DFT results

1. SrCuZnGa2 [I-4m2]: r2SCAN meta-GGA volume-normalized absorption cross section of a small nanosphere in water (400–700 nm) 22 μm²/μm³, volume-normalized absorption cross section of a small nanosphere in water (700–1350 nm) 6.2 μm²/μm³
2. SrIr2Zn3 [Cmcm]: r2SCAN meta-GGA mean Bader charge on strontium atoms 1.41 e, mean Bader charge on iridium atoms -1.06 e, mean Bader charge on zinc atoms 0.24 e
3. GdCuSi [P63/mmc]: r2SCAN meta-GGA bare intraband plasma frequency ħω_p 3.31 eV, lowest unscreened intraband plasma energy over electric-field directions 2.42 eV, lowest plasmon excitation energy 14.97 eV, quasi-static Q_LSPR (−ε_1/ε_2) at 633 nm 0.49, fraction of incident sunlight absorbed by an opaque specimen 48 %, visible light transmittance of a 10 nm film 48 %
4. Ba3In4Sn4 [Immm]: r2SCAN meta-GGA EFG V_zz (In) -4.27 ×10²¹ V/m², asymmetry parameter η of the In EFG tensor 0.25, In quadrupolar coupling constant C_Q (absolute value) 79.6 MHz, frequency of the uppermost In NQR line 13.2 MHz
5. SbP3Se9 [Cc], 121Sb Mössbauer spectrum: r2SCAN+rVV10 Sb isomer shift relative to InSb -5.22 mm/s, Mössbauer quadrupole coupling of antimony 7.92 mm/s, EFG V_zz (Sb) -18.1 ×10²¹ V/m², asymmetry parameter η of the Sb EFG tensor 0.24
6. Sr4Pd3Pt [Pmm2]: r2SCAN meta-GGA absorptive part of the interband relative permittivity at 0.5 eV 37, absorptive part of the interband relative permittivity at 0.75 eV 29, absorptive part of the interband relative permittivity at 1 eV 27, absorptive part of the interband relative permittivity at 1.25 eV 23, absorptive part of the interband relative permittivity at 1.5 eV 17, absorptive part of the interband relative permittivity at 2 eV 11
7. Ra2ZnReO6 [Fm-3m]: r2SCAN meta-GGA unscreened plasma frequency 1.15 eV, Fermi velocity v_F (rms) 1.49 ×10⁵ m/s, figure of merit ρ_0λ 62.8 ×10⁻¹⁶ Ω m², transport spin polarisation 100 %
8. RbTlZnBr4 [P21/m]: r2SCAN+rVV10 electron DOS effective mass 0.87 m₀, conduction-band effective DOS at 300 K 2e+19 cm^-3, energy difference between the first and second conduction bands 0.55 eV, effective mass of holes 2.3 m₀, density of states effective mass of holes 6.3 m₀, valence band effective density of states N_v at 300 K 4e+20 cm^-3
9. CaYAuSe3 [Pnma]: r2SCAN meta-GGA minimum Au–Se interatomic distance 2.63 Å, minimum Y–Se interatomic distance 2.88 Å, minimum Ca–Se interatomic distance 3.00 Å
10. PbCd2Cl6 [P-31m]: HSE06 hybrid DFT theoretical VBM–CBM gap 4.50 eV
11. EuBi2S4 [Pnma]: r2SCAN meta-GGA pressure coefficient of the band gap dE_g/dP -5.2 meV/GPa, theoretical slope of E_g versus the natural logarithm of volume 0.30 eV, theoretical hydrostatic deformation potential of the lowest direct gap (dE/d ln V) 0.09 eV, logarithmic derivative of the magnetic moment with respect to volume 0.02, bulk modulus 58.1 GPa
12. Nb3BP [Cmcm]: r2SCAN meta-GGA incompressibility 211 GPa
13. TaPd4Zn5 [P4/mmm]: r2SCAN meta-GGA EFG V_zz (Ta) 20.4 ×10²¹ V/m², asymmetry parameter η of the Ta EFG tensor 0.00, Ta quadrupolar coupling constant C_Q (absolute value) 1563 MHz, frequency of the uppermost Ta NQR line 335 MHz
14. Eu(NH3)2Br2 [C2/m]: r2SCAN+rVV10 shifted to the HSE06 gap refractive index at 589 nm at 48° to the c axis 1.58, refractive index at 589 nm for light polarized at 40° to a 1.66, n (E ∥ b, λ = 589 nm) 1.69
15. NaInI4 [P21/c]: r2SCAN+rVV10 hull distance 0.0 meV per atom, cohesive energy E_c 2.50 eV per atom, D_calc 4.36 g/cm^3, formation energy with SOC -0.889 eV per atom
16. K7PbBi2B15O30 [R32]: r2SCAN meta-GGA hole effective mass in the ab plane 1.5 m₀, m*_h,∥c 1.6 m₀
17. LiNpS2 [I41/amd]: r2SCAN meta-GGA absolute difference between majority- and minority-spin VBM energies 2.17 eV, fully spin-polarised energy range at the bottom of the conduction band 0.51 eV
18. ZrRhPdGa [I-4m2]: r2SCAN meta-GGA occupation n_4s per Ga atom 1.2, DOS-weighted average of E − E_F over occupied Ga 4s states -7.29 eV, occupation n_4p per Ga atom 2.3, DOS-weighted average of E − E_F over occupied Ga 4p states -3.49 eV
19. RhAuSn4 [P4/mmm]: r2SCAN meta-GGA mean Bader charge on rhodium atoms -0.93 e, mean Bader charge on gold atoms -1.02 e, mean Bader charge on tin atoms 0.49 e
20. CeMg [P4/mmm]: r2SCAN meta-GGA enthalpy of formation -0.02 eV per atom [experimental value: CeMg (Pm-3m): formation enthalpy = -26.17 kJ/mol (powder, Knudsen effusion Mg vapour pressure)]
21. Sc2Rh2Zn [Immm]: r2SCAN meta-GGA resistivity–mean free path product along the worst axis 20.9 ×10⁻¹⁶ Ω m²
22. NiMnPdS4 [Imma]: r2SCAN meta-GGA Mn quadrupolar coupling constant C_Q (absolute value) 17.0 MHz, frequency of the uppermost Mn NQR line 5.11 MHz
23. LaRe4GeSi [Amm2]: r2SCAN meta-GGA Fermi-level density of states g(E_F) in the presence of SOC 0.46 per eV per atom
24. LaY2In3Te6 [C2/m]: r2SCAN+rVV10 modulus of rigidity 20.3 GPa, Young's modulus of elasticity 50.5 GPa, transverse contraction ratio 0.24, D_calc 5.75 g/cm^3, bulk modulus 32.6 GPa, universal anisotropy index A^U 1.6
25. Y6Al2SiS14 [P3]: r2SCAN meta-GGA K/G 2.03, longitudinal sound velocity 5.51 km/s, transverse speed of sound 3.01 km/s, Debye velocity 3.35 km/s, θ_D 362 K, κ_ph,min 0.84 W/m-K
26. LiCuPaS3 [P21/m]: r2SCAN meta-GGA hull distance 46 meV per atom, cohesive energy E_c 4.86 eV per atom, D_calc 5.80 g/cm^3, formation energy with SOC -1.410 eV per atom
27. Tm5Ru2 [C2/c]: r2SCAN meta-GGA minimum Tm–Ru interatomic distance 2.68 Å
28. BaAg2ZnGa [Imm2]: r2SCAN meta-GGA EFG V_zz (Ba) -1.01 ×10²¹ V/m², asymmetry parameter η of the Ba EFG tensor 0.22, Ba quadrupolar coupling constant C_Q (absolute value) 5.79 MHz, frequency of the uppermost Ba NQR line 2.92 MHz, EFG V_zz (Zn) 2.21 ×10²¹ V/m², asymmetry parameter η of the Zn EFG tensor 0.41
29. Ba2RuAgN [P4/mmm]: r2SCAN+rVV10 absorptive part of the interband relative permittivity at 3 eV 6.6, absorptive part of the interband relative permittivity at 5 eV 3.3
30. Ba2CaCuGa2F14 [C2/c]: r2SCAN+U occupation n_4p per Ga atom 0.6, occupied Ga 4p band center relative to the valence band maximum -3.94 eV, occupation n_2p per F atom 5.7, occupied F 2p band center relative to the valence band maximum -2.46 eV
31. ordered Mn3Ga0.5Al0.5 [P4/mmm]: r2SCAN meta-GGA resistivity–mean free path product along the worst axis 44.0 ×10⁻¹⁶ Ω m²
32. ScFe4Al8 [I4/mmm]: r2SCAN meta-GGA C11 287 GPa, C12 42.4 GPa, C13 43.9 GPa, C33 272 GPa, C44 72.4 GPa, C66 79.6 GPa